Computed values

CaMg$_{14}$O$_{16}$Zn (I4/mmm, no. 139) / HSE06 / calculated VBM–CBM gap 5.8 eV
Cu$_2$S$_3$Si (P2$_1$/c, no. 14) / HSE06 / calculated minimum direct energy gap 2.78 eV [experimental value: Cu2S3Si (Cc): band gap = 2.56 eV (powder)]
Bi$_3$La$_4$Te (I4/mmm, no. 139) / r2SCAN+rVV10 / shear modulus G 31 GPa / Young's modulus (Y) 79 GPa
C$_2$Nb$_2$V (C2/m, no. 12) / phonons alone in r2SCAN, at 300 K / r2SCAN electron mean free path at 300 K, including any spin-orbit correction 6.0 nm / phonon-limited electrical resistivity at 300 K 26.31 μΩ·cm
RbAgPS3 (P-1) / r2SCAN / V/N 27 Å³/atom
Tl2Te3O7 (P-1), (01-2) surface / r2SCAN / surface energy per unit area 0.1 J m-2
m = 4 monophosphate tungsten bronze O$_8$PW$_2$ / HSE06 (remark: without scattering by electrons; metallic, and in good metals electrons carry most of the heat; the lattice part leaves out scattering by electrons, so may be too high) / κ$_L$ along a at 300 K (HSE06, BTE) 2.93 W m⁻¹ K⁻¹ / κ$_{lat}$ along the b axis at 300 K from the phonon Boltzmann equation in HSE06 4.76 W m⁻¹ K⁻¹ / HSE06 lattice thermal conductivity κ$_{lat}$ in the c direction at 300 K from the phonon Boltzmann equation 3.32 W m⁻¹ K⁻¹ / directionally averaged lattice thermal conductivity κ$_L$ of the isotopically pure crystal at 300 K from the HSE06 phonon BTE 3.70 W m⁻¹ K⁻¹ / lattice thermal conductivity (LTC) along the highest-LTC direction, HSE06-BTE, 300 K 4.76 W m⁻¹ K⁻¹
Sr2Sb2O7 (Imma) / HSE06 / κ$_L$ along a at 300 K (HSE06, BTE) 3.83 W m⁻¹ K⁻¹ / κ$_{lat}$ along the b axis at 300 K from the phonon Boltzmann equation in HSE06 4.10 W m⁻¹ K⁻¹ / HSE06 lattice thermal conductivity κ$_{lat}$ in the c direction at 300 K from the phonon Boltzmann equation 3.50 W m⁻¹ K⁻¹ / phonon mean free path at which the normalized cumulative κ$_L$ reaches 0.5 (BTE with HSE06, T = 300 K) 25.8 nm / directionally averaged lattice thermal conductivity κ$_L$ of the isotopically pure crystal at 300 K from the HSE06 phonon BTE 3.82 W m⁻¹ K⁻¹ / relative contribution of four-phonon processes to the scattering of heat-carrying modes at 300 K, from the Boltzmann transport equation with HSE06 13.8 %
HgIn$_2$S$_4$ thiospinel / Meep, on r2SCAN with the gap of HSE06 / efficiency η of a metalens zone (λ = 532 nm) 26.2 %
C$_2$GeHf$_3$ (P6$_3$/mmc, no. 194) / r2SCAN / density ρ 11.87 g cm⁻³ / ΔE vs. competing phases -8 meV per atom / energy of cohesion 7.35 eV atom⁻¹ / total DOS at the Fermi energy 0.25 per eV per atom
KO$_2$Sn (P-1, no. 2), (010) face / r2SCAN+rVV10 / surface energy per unit area 0.3 J m-2
Ba$_2$BiNbO$_6$ (R-3, no. 148) / DD-r2SCANH with spin-orbit coupling / E$_g$^dir − E$_g$ (DD-r2SCANH) 0.03 eV
monazite-type O$_4$PY / r2SCAN+rVV10 / density ρ 4.53 g cm⁻³ / ΔE vs. competing phases 30 meV per atom / energy of cohesion 6.52 eV atom⁻¹ [experimental value: O4PY (xenotime, I41/amd): density = 4.27 g/cm³]
B$_3$Nb$_2$ (Cmcm, no. 63) / r2SCAN / V/N 10 Å³/atom
AsS$_2$ (C2/m, no. 12) / a fit to the RPA's screening (on r2SCAN's bands) / screening parameter μ 1.25 Å⁻¹
ordered Hg$_{0.2}$Cd$_{0.8}$Te (I-4, no. 82), (120) face / r2SCAN / surface energy per unit area 0.2 J m-2